formula; space group; system; method; remark; result; measured
LiFeBr₄; I4̄, No. 82; -; HSE06; -; computed VBM–CBM gap 3.1 eV; -
ZrCoSi; P4/nmm; -; SCAN; -; mean density of states in a window of roughly ±0.4 eV centred on EF 0.624 states/eV per atom; -
CSi₅; P3m1, No. 156; -; r2SCAN; -; mean atomic volume 17 Å3/atom; -
Zr2CoNi; P21/m; +1% biaxial strain in the (001) plane, other dimensions held; optB88-vdW; -; mean density of states in a window of roughly ±0.2 eV centred on EF 0.861 states/eV per atom; -
CaS; P63/mmc; -; r2SCAN; -; computed lowest direct bandgap 3.261 eV; CaS (Fm-3m): smallest direct gap = 5.3 eV
BiVO4; I41/a; on the lattice of InVO4; CAM-B3LYP; -; computed VBM–CBM gap 5.7 eV; -
MgHg₂Zn₃Te₆; P3m1, No. 156; -; r2SCAN; -; direction-averaged hole mass mh (harmonic mean) 0.221 m_e; -
γ′-Ni₃Al; -; -; LDA; doubtful: the smearing may have much effect on the result; "mean density of states in a window of roughly ±0.2 eV centred on EF 1.163 states/eV per atom; ⟨vF⟩ 2.141 10⁵ m/s; largest on-site spin moment 0.000 μB"; ordered moment = 0.075 μB (cubic Cu3Au type (L1_2), for Ni, magnetisation)
Cu₃TaS₂Te₂; Cmm2, No. 35; -3% [010] uniaxial strain; HSE06; -; computed lowest direct bandgap 2.285 eV; -
HfSi2S6; P-31m; -; r²SCAN+D3(BJ); -; "calculated density 3.955 g cm⁻³; mean NN distance 2.341 Å; a 5.908 Å; lattice constant c 5.930 Å; mean interatomic distance between silicon and its 6 nearest neighbouring atoms 2.318 Å; mean interatomic distance between hafnium and its 6 nearest neighbouring atoms 2.524 Å"; -
InAl3Ga2N6; Cm; -; r2SCAN; -; mean atomic volume 11 Å3/atom; -
Pt2CuAl; Pmmm; -; HSE06; -; mean atomic volume 14 Å3/atom; -